| crystal | symmetry | measured | functional | remark | result |
|---|---|---|---|---|---|
| Cs2O | P42/nmc | - | DFT (PBE) | - | magnetic moment per atom 0.0 Bohr magnetons per atom |
| GdBO3 | P-1, #2 | GdBO3 (monoclinic pseudo-vaterite, C2/c): bulk modulus = 170 GPa (nanostructure, 300 K, synchrotron powder XRD in diamond anvil cell) | DFT (r2SCAN) | - | bulk modulus B 105 GPa |
| Tl4ZrO4 | P42/m, #84 | - | r²SCAN+rVV10 | - | mean atomic volume 20 A^3/atom |
| GdSc2B6 | C2/m, #12 | - | DFT (r2SCAN) | - | maximum on-site magnetic moment 7.00 μB; magnetization 0.87 T; magnitude of the spin polarisation of the Fermi-level density of states 2 %; magnetic energy difference ΔE = E_other − EFM (lowest-energy other order) 11 meV per magnetic atom |
| NiPd3Be | P4mm, #99 | - | DFT (r2SCAN) | the magnetic order is undecided | maximum on-site magnetic moment 1.01 μB; magnetization 0.00 T; magnitude of the spin polarisation of the Fermi-level density of states 0.0 %; magnetic energy difference ΔE = E_other − EFM (lowest-energy other order) -0.4 meV per magnetic atom |
| CsNaLi2(N3)4 | C2/m, #12 | - | DFT (r2SCAN) | - | calculated minimum vertical gap between the valence and conduction bands 3.27 eV |
| Fr2RbCdF5 | P4/mmm, #123 | - | hybrid DFT (HSE06) | - | calculated minimum vertical gap between the valence and conduction bands 5.95 eV |
| Li3Ni4F18 | P321, #150 | - | r²SCAN+U | - | E_form -1.9 eV/atom |
| Ta4C2PCl | R-3m, #166 | - | r²SCAN+rVV10 | - | mean atomic volume 14 A^3/atom |
| BaCuSb | P63/mmc, #194 | - | HSEsol | - | calculated minimum vertical gap between the valence and conduction bands 0.67 eV; density 6.30 g/cm^3; energy above the convex hull of competing phases -65 meV atom⁻¹ |
| Fe3Br2Cl6 | P1, #1 | - | DFT (r2SCAN) | - | maximum on-site magnetic moment 3.73 μB; magnetization 0.25 T; magnetic energy difference ΔE = E_other − EFM (lowest-energy other order) -71 meV per magnetic atom |
| La2O3 | R-3m, #166 | La2O3 (P-3m1): band gap = 6.0 eV (approximate) | DFT (r2SCAN) | - | calculated band gap 4.3 eV |
| Co2PO4 | I-42d, #122 | - | DFT (r2SCAN) | - | maximum on-site magnetic moment 2.22 μB; magnetization 0.75 T |
| LiCo5 | Cmmm, #65 | - | DFT (r2SCAN) | - | maximum on-site magnetic moment 2.05 μB; magnetization 1.66 T; magnitude of the spin polarisation of the Fermi-level density of states 66 %; magnetic energy difference ΔE = E_other − EFM (lowest-energy other order) 175 meV per magnetic atom |
| PbBiF5 | P4/nmm, #129 | - | r²SCAN+rVV10 | - | mean atomic volume 14 A^3/atom |
| Zr2AlSi2 | P4/mbm, #127 | - | DFT (PBE) | - | mean atomic volume 17 A^3/atom |